Cr2MgO4 in No. 227 by r2SCAN meta-GGA => bulk elastic modulus 188 GPa; vs measured: bulk modulus = 189 GPa (spinel)
RuSeS in No. 198 by r2SCAN meta-GGA => bulk elastic modulus 164 GPa
V2CP MAX phase, non-spin-polarized by r2SCAN meta-GGA => bulk elastic modulus 238 GPa
Rb3ZnCl5 in Fm-3m by r2SCAN+rVV10 => bulk elastic modulus 13 GPa